We ran r2SCAN on IrSr2O5 in Pna2_1 and found that its shear modulus is 51 GPa and its Young's modulus is 132 GPa.
When OsTlO4 in I4_1/amd is calculated with r2SCAN, the formation energy is -1.0 eV/atom.
We ran r2SCAN on Al3Ni9Mn4B2 in R-3m and found that its formation energy is -0.3 eV/atom.
When IrCo3Mn2 in P-3m1 is calculated with r2SCAN, the shear modulus is 117 GPa and the Young's modulus is 295 GPa.
When Sr3B2S6 in C2/c is calculated with the learned potential PET-MAD, at its own relaxed structure and not DFT's, the volume in a learned potential, at its own relaxed structure is 23.62 Å³ per atom, the formation energy in a learned potential, at its own relaxed structures is -1.601 eV per atom and the energy above rivals in a learned potential, at its own relaxed structures is 25 meV per atom. As measured, it has a volume of 23.05 Å³/atom (diffraction).
When Mn2Ni3Si3 in P63/mmc is calculated with r2SCAN, the largest atomic moment is 3.10 μB, the magnetisation is 0.00 T, the size of the spin polarisation at Fermi level is 0.00 % and the lead of parallel spins over the best other order is -22 meV per magnetic atom.
When Cu4SiTe4 in P222_1 is calculated with HSEsol, the formation energy is -0.1 eV/atom.
When Cr3Pt3Tb2Te6 in P-3m1 is calculated with r2SCAN, the density is 8.86 g/cm³, the energy above competing phases is 505 meV/atom and the states at Fermi level is 0.42 per eV per atom.